Cu2SnO5 in No. 14 was studied in r2SCAN+rVV10, where its site magnetic moment (max.) equals 0.89 Bohr magnetons and its saturation magnetic polarisation J_s equals 0.00 T.
NiIr2O5 in No. 8 was studied in r2SCAN+U, where its site magnetic moment (max.) equals 1.64 Bohr magnetons, its saturation magnetic polarisation J_s equals 0.04 T, its Fermi-level spin polarization magnitude equals 2 % and its lowest energy among non-FM spin configurations, referenced to FM equals -82 meV per magnetic atom.
Within DFT (r2SCAN), CrAs in No. 129 (remark: the magnetic order is undecided) is found to have a site magnetic moment (max.) of 3.02 Bohr magnetons, a saturation magnetic polarisation J_s of 0.00 T, a Fermi-level spin polarization magnitude of 0.00 % and a lowest energy among non-FM spin configurations, referenced to FM of -1 meV per magnetic atom. In experiments on CrAs (orthorhombic MnP-type, Pnma), the ordered moment is 1.7 μB (powder, for Cr, neutron diffraction). In experiments on CrAs (zincblende, F-43m), the saturation magnetisation is 0.704 T.
Within DFT (r2SCAN), FeAlTiTe4 in No. 156 is found to have a site magnetic moment (max.) of 3.35 Bohr magnetons, a saturation magnetic polarisation J_s of 0.00 T, a Fermi-level spin polarization magnitude of 0.00 % and a lowest energy among non-FM spin configurations, referenced to FM of -106 meV per magnetic atom.